First-principles data

B27 titanium monosilicide
functional: DFT (r2SCAN)
lattice parameter a: 6.509 Å
lattice parameter b: 3.636 Å
lattice parameter c: 4.993 Å
ρ: 4.270 g/cm^3
avg. NN distance r_NN: 2.477 Å
mean Si–neighbor distance (9 nearest neighbors): 2.569 Å
experiment: a = 6.55, b = 3.64, c = 4.99 Å (published cell of synthetic TiSi, on the paper's own axes), density = 4.24 g/cm³ (orthorhombic)

L10 NiPt
functional: DFT (PBEsol)
lattice parameter a: 2.682 Å
lattice parameter c: 3.567 Å
ρ: 16.43 g/cm^3
avg. NN distance r_NN: 2.603 Å
mean Ni–neighbor distance (12 nearest neighbors): 2.629 Å

orthorhombic ScWFe in Imma, #74
functional: DFT (PBEsol)
lattice parameter a: 5.190 Å
lattice parameter b: 5.219 Å
lattice parameter c: 6.868 Å
ρ: 10.16 g/cm^3
avg. NN distance r_NN: 2.623 Å
mean Sc–neighbor distance (16 nearest neighbors): 3.018 Å

GaSe, sheet, two layers, turned 180°, Se over Se
functional: HSE06+D3
lattice parameter a: 3.769 Å
avg. NN distance r_NN: 2.453 Å
distance between the outermost atomic planes: 13.49 Å
interlayer separation d (center to center): 8.741 Å